Calculated properties

Measurements on NpP (Fm-3m) find an ordered moment of 2.2 μB (for Np). When NpP in P-6m2 is calculated with AM05, the density of states within about 0.2 eV of the Fermi level is 2.704 states/eV per atom, the mean Fermi velocity is 1.134 10⁵ m/s, the spin polarisation near the Fermi level is 88.46 %, the largest spin moment on one atom is 3.553 μB and the energy relative to the rocksalt structure is 283.9 meV/atom.
When La2PdPtAu2Al4 in Amm2 is calculated with r2SCAN+SOC (remark: doubtful), the density of states within about 0.2 eV of the Fermi level is 0.544 states/eV per atom.
We ran r2SCAN meta-GGA on A15 Cr₃Ge (under uniaxial strain of -0.5% in the [111] direction) and found that its density of states within about 0.2 eV of the Fermi level is 0.715 states/eV per atom, its energy relative to the unstrained cell is 0.332 meV/atom and its uniaxial stress, positive in tension is -1.740 GPa.
When the Y-Ag-Al compound YAgAl in Imm2 is calculated with HSE12s, the density of states within about 0.2 eV of the Fermi level is 0.395 states/eV per atom.
We ran MS2 on NiAs-type niobium monosulfide and found that its density of states within about 0.2 eV of the Fermi level is 0.672 states/eV per atom and its mean Fermi velocity is 5.416 10⁵ m/s.
We ran DFT-LDA on the Li-Cu-In compound Li₂CuIn in F4̄3m (in the Li₂AgIn lattice) and found that its density of states within about 0.2 eV of the Fermi level is 0.355 states/eV per atom and its mean Fermi velocity is 9.291 10⁵ m/s.
We ran DFT-LDA on CGe₃Nb₂Si₂ in Cmm2 (in the Pb₂Si₂CGe₃ lattice) and found that its density of states within about 0.2 eV of the Fermi level is 0.906 states/eV per atom.
We ran GAM on ZrFeRh4 in F-43m and found that its density of states within about 0.2 eV of the Fermi level is 1.214 states/eV per atom, its spin polarisation near the Fermi level is -42.64 % and its largest spin moment on one atom is 3.414 μB.
When the Fe-Pd compound FePd₃ in I4/mmm is calculated with r2SCAN meta-GGA, the density of states within about 0.2 eV of the Fermi level is 0.517 states/eV per atom, the mean Fermi velocity is 3.892 10⁵ m/s, the spin polarisation near the Fermi level is -41.73 %, the shear modulus (Hill average) is 61.12 GPa, the Young's modulus (Hill average) is 165.1 GPa and the elastic constant C11 is 220.0 GPa.
When tungsten zinc carbide (W₂ZnC) in R3̄m is calculated with GGA-PBEsol, the density of states within about 0.2 eV of the Fermi level is 0.477 states/eV per atom and the mean Fermi velocity is 4.171 10⁵ m/s.
When molybdenum copper telluride (MoCu₃Te₄) in P4̄3m is calculated with HSE06 hybrid DFT (remark: doubtful: a missing or small moment may come from starting with too little spin, or none), the density of states within about 0.2 eV of the Fermi level is 0.364 states/eV per atom.
When the Co-Ni compound Co₅Ni₂ in I4/mmm (pressure: 2 GPa) is calculated with GGA-PBEsol, the density of states within about 0.2 eV of the Fermi level is 1.079 states/eV per atom and the spin polarisation near the Fermi level is -72.04 %.
We ran r2SCAN meta-GGA on the W-Cr-Mn compound WCrMn in Imma and found that its density of states within about 0.2 eV of the Fermi level is 1.307 states/eV per atom.
We ran r2SCAN meta-GGA on calcium copper iron germanide (CaCuFeGe₂) in I4̄m2 (under biaxial strain of -1.2% in the (001) plane) (remark: not the ground state) and found that its density of states within about 0.2 eV of the Fermi level is 0.522 states/eV per atom, its spin polarisation near the Fermi level is -34.76 % and its largest spin moment on one atom is 2.837 μB.
When the Ag-Cu compound Ag₅Cu₃ in P2/m (under biaxial strain of -0.8% in the (001) plane) is calculated with GGA-PBEsol, the density of states within about 0.2 eV of the Fermi level is 0.294 states/eV per atom, the energy relative to the unstrained cell is 1.087 meV/atom and the mean in-plane stress, positive in tension is -1.259 GPa.
When the Nb-Pt compound Nb₅Pt₂ in I4/mmm is calculated with rMS-RPBEl, the density of states within about 0.2 eV of the Fermi level is 0.913 states/eV per atom.